| Crystal | Space group | System | Method | Remark | Average volume per atom [Å³/atom] | measured |
|---|---|---|---|---|---|---|
| ordered In0.5Al0.5Sb | P-4m2, tetragonal | (001)-plane biaxial strain: +1.5% | DFT (PBEsol) | - | 32.2 | - |
| Cu6SnSi | Pmm2 | - | PET-OMAD-S (machine-learned potential) | - | 12.7 | - |
| CaF2-type Ga2Pt | - | - | revPBE | - | 18.4 | volume 17.21 Å³/atom (diffraction) |
| WCo3Cu3O8 | R-3m, rhombohedral | - | PBE+U | - | 11.2 | - |
| MnTe | P63/mmc, hexagonal | (11-20)-plane biaxial strain: +1.5% | DFT (PBEsol) | - | 21.6 | unstrained MnTe (Fm-3m): volume 26.73 Å³/atom (diffraction) |
| 4H-SnSe2 | - | (0001)-plane biaxial strain: -3% | MACE-MPA-0+D3(BJ) (machine-learned potential) | - | 24.8 | unstrained SnSe2 (P-3m1): volume 25.74 Å³/atom (diffraction) |
| NiPt2TiSi4 | Pm, monoclinic | under uniaxial strain of -2% in the [010] direction | DFT (PBE) | - | 14.7 | - |
| Hg4SSeTe2 | P4/mmm, tetragonal | - | DFT (PBE) | - | 26.3 | - |
| Ta2HfGe6 | C222, orthorhombic | (100)-plane biaxial strain: -2% | r2SCAN meta-GGA | - | 15.9 | - |
| InN | F-43m, cubic | - | DFT (PBE) | - | 16.1 | InN (P63mc): volume 15.39 Å³/atom (diffraction) |
| TiSiO4 | P2/c | at 4 GPa | DFT (PBEsol) | - | 9.7 | - |
| SiWO5 | Amm2, orthorhombic | - | DFT (PBEsol) | - | 11.5 | - |
| CrTi6C4Nb | P-6m2, hexagonal | - | PET-OMat-S (machine-learned potential) | - | 12.6 | - |
| ordered W0.5Mo0.5O3 | P4mm, tetragonal | - | vdW-DF2 | - | 15.1 | - |
| Si2N2O | Cmc21 | +2% uniaxial strain along [100] | PET-MAD-S 1.6+D3(BJ) (machine-learned potential) | - | 11.9 | unstrained Si2N2O (Cmc21): volume 11.70 Å³/atom (diffraction) |
| B3N2Sb | P-6m2 | - | rev-vdW-DF2 | - | 14.3 | - |
| W3Ti2CN4 | P3m1, trigonal | (0001)-plane biaxial strain: -0.5% | PET-MAD-S 1.6 (machine-learned potential) | - | 10.0 | - |
| Al2Ga3In3As8 | P3m1, trigonal | - | DFT (PBE) | - | 25.9 | - |
| Sn4Ge3C | P-43m, cubic | - | GFN1-xTB (tight binding) | - | 24.1 | - |
| AlBN2 | P-4m2, tetragonal | (100)-plane biaxial strain: +1% | PET-OMAD-S+D3(BJ) (machine-learned potential) | - | 8.1 | - |
| AuLi2Ge | F-43m, cubic | 3 GPa | r2SCAN meta-GGA | - | 14.2 | AuLi2Ge (F-43m) at ambient pressure: volume 14.68 Å³/atom (diffraction) |
| ordered HgS0.25Se0.75 | Cm, monoclinic | - | MACE-MPA-0 (machine-learned potential) | - | 30.1 | - |
| GeSi5 | Imm2 | at 2 GPa | GFN1-xTB (tight binding) | - | 21.9 | - |
| monoclinic Na2CO3 | - | (100)-plane biaxial strain: +3.6% | DFT (PBE) | - | 12.6 | unstrained Na2CO3 (C2/m): volume 11.39 Å³/atom (110 K, diffraction) |
| Al3Co4Si | R3, rhombohedral | (0001)-plane biaxial strain: +1.6% | DFT (PBEsol) | doubtful | 11.6 | - |
| rock-salt HgTe | Fm-3m, cubic | - | r2SCAN meta-GGA | - | 28.2 | HgTe (F-43m): volume 33.85 Å³/atom (diffraction) |
| Sn | P63/mmc, hexagonal | - | DFT (PBE) | - | 36.7 | Sn (I41/amd): volume 27.06 Å³/atom (298 K, diffraction) |
| hcp Pt | P63/mmc | - | PW91 | - | 15.8 | Pt (Fm-3m): volume 15.09 Å³/atom (diffraction) |
| Mn2LaNaO6 | P4/mmm, tetragonal | (001)-layered antiferromagnetic order | DFT (PBEsol) | - | 10.6 | - |
| L12 LaSn3 | Pm-3m | - | r2SCAN meta-GGA | - | 27.5 | volume 27.34 Å³/atom (diffraction) |
| Li6O2ClI | P4/mmm, tetragonal | - | MACE-MPA-0 (machine-learned potential) | - | 13.4 | - |
| HfSnSe4 | P-3m1 | at 3 GPa | rev-vdW-DF2 | - | 24.4 | - |